DFT results

PbFCl [Pmmn], under -2% of biaxial strain in the (100) plane by HSE06@PBE → computed largest energy gap near the Fermi level 4.450 eV, computed energy gap between occupied and unoccupied states 4.450 eV; vs measured: unstrained PbFCl (P4/nmm): optical gap = 4.59 eV (single crystal, transmission edge)
ordered Ga0.5Al0.5N [Cm], Si atom occupying an Al lattice site (Si_{Al}) (site 2 of 3), 1 in 9 by DFT (r2SCAN) → computed largest energy gap near the Fermi level 3.348 eV, computed energy gap between occupied and unoccupied states 0.000 eV
Zn3SSe2 [P3m1], neutral S on the Se site (S_{Se}) (site 1 of 2), 24-atom cell by HSE06@PBE → computed largest energy gap near the Fermi level 2.542 eV, computed energy gap between occupied and unoccupied states 2.542 eV
kyanite (Al2SiO5) [P-1] by DFT (PBEsol) → computed largest energy gap near the Fermi level 5.527 eV, computed energy gap between occupied and unoccupied states 5.527 eV; vs measured: band gap = 9.4 eV (kyanite, 300 K, normal-incidence specular reflectance)
strontium hydride bromide [P4/nmm], Cl atom occupying a Br lattice site (Cl_{Br}), 1 in 16 by r2SCAN+rVV10 → computed largest energy gap near the Fermi level 4.172 eV, computed energy gap between occupied and unoccupied states 4.172 eV
Hf2ZrSnO8 [Fmm2], neutral Zr on the Hf site (Zr_{Hf}), 24-atom cell by DFT (PBEsol) (remark: doubtful: it relaxed to a cell whose proportions differ from the given one's by over 8%) → computed largest energy gap near the Fermi level 3.662 eV, computed energy gap between occupied and unoccupied states 3.662 eV
CeOs4P12 [Im-3], As atom occupying a P lattice site (As_{P}), 1 in 24 by mBJ → computed largest energy gap near the Fermi level 0.225 eV, computed energy gap between occupied and unoccupied states 0.225 eV; vs measured: undoped CeOs4P12 (filled skutterudite, Im-3): optical gap = 0.3 eV (optical)
In4Ga3P6As [Cm], C atom occupying a P lattice site (C_{P}) (site 5 of 6), 1 in 12 by DFT (PBE) → computed largest energy gap near the Fermi level 0.629 eV, computed energy gap between occupied and unoccupied states 0.000 eV